Measurements on unstrained SnS (Pnma) find a volume of 24.54 Å³/atom (diffraction). Calculations on β-tin(II) sulfide (-1% equibiaxial strain in (100)) with MACE-MPA-0+D3(BJ) (machine-learned potential) yield a mean atomic volume of 23.5 Å^3/atom.
With r2SCAN+rVV10, we obtain for cubic Sc-Pd compound ScPd₃ [Pm3̄m] (at the lattice parameters of LaPd₃) a mean magnitude of the group velocity on the Fermi surface of 4.088 10⁵ m/s.
Calculations on tetragonal yttrium gallium aluminum nitride YGa₂AlN₄ [P4̄2m] with SevenNet-l3i5 (machine-learned potential) yield an isotropic shear modulus μ (Hill approximation) of 51.85 GPa, a Hill-averaged Young's modulus of 139.9 GPa, an elastic tensor component C11 of 203.2 GPa, an elastic tensor component C12 of 132.9 GPa, an elastic tensor component C13 of 130.0 GPa and an elastic tensor component C33 of 194.5 GPa.
As measured, unstrained BaTiO3 (P4mm) has a highest zone-centre phonon of 519 cm⁻¹ (polycrystal, Raman). Calculations on cubic perovskite BTO (+1% axial strain along [110] at fixed cross-section) with rigid-ion Morse (force field) (remark: without LO-TO splitting) yield a highest phonon wavenumber at q = 0 (without LO–TO splitting) of 640 cm⁻¹.
Calculations on cubic YGe₂TaO₆ [Fm3̄m] with mBJ yield an average electron effective mass of 0.36 m_e.
Measurements on Ca5Si3 (I4/mcm) find a formation enthalpy of -442 kJ/mol (give or take 0.036, at 298 K, from vapour pressures by Knudsen effusion). Calculations on tetragonal calcium silicide Ca₅Si₃ [I4/mcm] with PET-OMat-S (machine-learned potential) yield a ΔHf of -0.49 eV per atom.
With PBEsol, we obtain for trigonal Pt₃SSe₅ [P3m1] a N(E) within ~0.2 eV of EF of 0.236 states/eV per atom.
As measured, Si3N4 (P63/m) at ambient pressure has a volume of 10.39 Å³/atom (150 K, diffraction). Calculations on willemite-II silicon nitride [I4̄3d] (external pressure of 4 GPa) with PBEsol yield a mean atomic volume of 9.5 Å^3/atom.
Experiment gives Ta (Im-3m) at ambient pressure a longitudinal speed of sound of 4.16 km/s, a transverse speed of sound of 2 km/s (293 K) and a Debye temperature of 240 K (calorimetric, limit at 0 K). Experiment gives Ta (bcc, Im-3m) at ambient pressure a Poisson's ratio of 0.34 (298 K). Experiment gives Ta (cubic, Im-3m) at ambient pressure a C44 of 82.6 GPa (single crystal, 298 K). Calculations on Ta [Im-3m] (at 2 GPa) with revPBE yield an elastic tensor component C44 of 81.47 GPa, a VRH Poisson's ratio of 0.342, an aggregate compressional wave velocity VP of 4.220 km/s, an aggregate shear-wave velocity VS of 2.070 km/s and a θD^el of 262.3 K.
With PBE, we obtain for tetragonal potassium silver lead nitride KAgPbN₂ [P4̄m2] a N(E) within ~0.2 eV of EF of 1.023 states/eV per atom.
In the lab, unstrained TiO2 (anatase, I41/amd) shows a smallest direct gap of 3.98 eV (experiment quoted from earlier work). Calculations on TiO2-II [Pbcn] (+2.4% biaxial strain in the (010) plane) with HSE06 yield a calculated Eg (direct) of 3.916 eV.
Calculations on orthorhombic cesium tantalum niobium oxide Cs₂TaNbO₆ [Pmm2] (-3.6% equibiaxial strain in (001)) with r2SCAN yield an avg. in-plane stress (+ = tension) of -7.351 GPa.
With PBEsol, we obtain for CeMg2Si2-type BaPd₂As₂ a N(E) within ~0.2 eV of EF of 0.429 states/eV per atom.
Calculations on rhombohedral lithium indium hafnium oxide LiInHf₂O₆ [R3] (-2% [0001] uniaxial strain) with PBEsol yield a cell parameter a of 5.396 angstrom, a lattice parameter c of 14.15 angstrom, a ρ of 8.026 g cm⁻³, a mean nearest-neighbour distance of 2.042 angstrom, a min. O–1NN distance of 2.018 angstrom and a maximum distance from O to its first-shell neighbors of 2.238 angstrom.
Calculations on orthorhombic barium calcium manganese oxide Ba₂CaMn₃O₆ [Fmmm] with PBE+U yield a mean atomic volume of 16.5 Å^3/atom.
With revPBE, we obtain for tetragonal yttrium nickel silicide YNi₂Si₂ [I4/mmm] a N(E) within ~0.2 eV of EF of 0.614 states/eV per atom.
With PBEsol, we obtain for monoclinic ZrSi₃O₈ [C2] (external pressure of 9 GPa) a mean atomic volume of 9.5 Å^3/atom.
With HSE06@PBE, we obtain for orthorhombic Cd₃HgS₂Se₂ [Pmm2] a calculated Eg (direct) of 1.076 eV.
With rev-vdW-DF2, we obtain for GeBi3SbS7 [P3m1] (-3% biaxial strain in the (0001) plane) a mean atomic volume of 23.9 Å^3/atom.
Calculations on cubic silver copper selenide Ag₂Cu₃Se₄ [P4̄3m] (-0.8% equibiaxial strain in (001)) with PBEsol yield a ρ of 6.361 g cm⁻³, a mean nearest-neighbour distance of 2.480 angstrom, a min. Se–1NN distance of 2.472 angstrom, a maximum distance from Se to its first-shell neighbors of 2.494 angstrom and a strain component in the direction normal to (001) of 1.292 %.
Calculations on cubic Nb-Cd-Bi compound Nb₂Cd₃Bi₄ [P4̄3m] with r2SCAN yield a calculated energy band gap of 0.00 eV.
With PBEsol, we obtain for orthorhombic yttrium scandium aluminum nitride YScAlN₃ [Imm2] (+2.4% equibiaxial strain in (001)) a directionally averaged hole effective mass (harmonic mean) of 0.442 m_e, an E_strain of 16.87 meV/atom and an avg. in-plane stress (+ = tension) of 9.683 GPa.
In the lab, unstrained BaAgAs (P63/mmc) shows a volume of 27.32 Å³/atom (diffraction). Calculations on BaAgAs [P63/mmc] (+0.75% uniaxial strain along [0001]) with SevenNet-l3i5+D3(BJ) (machine-learned potential) yield a mean atomic volume of 27.5 Å^3/atom.
With r2SCAN, we obtain for orthorhombic lead hafnium titanium oxide Pb₂HfTiO₆ [Imm2] (remark: doubtful: it includes the strain energy of another functional's geometry) a ΔHf of -2.63 eV per atom.